Computed values

r2SCAN meta-GGA gives AgAlSn intermetallic [F$\bar{4}$3m] (lattice fixed to that of PtAlSn) a calculated band gap of 0.00 eV.

As measured, SnS2 (4-layer polytype, P63mc) at ambient pressure has a band gap of 2.22 eV (optical absorption). r²SCAN+rVV10 gives 4H-stannic sulfide (pressure: 3 GPa) a calculated band gap of 1.24 eV.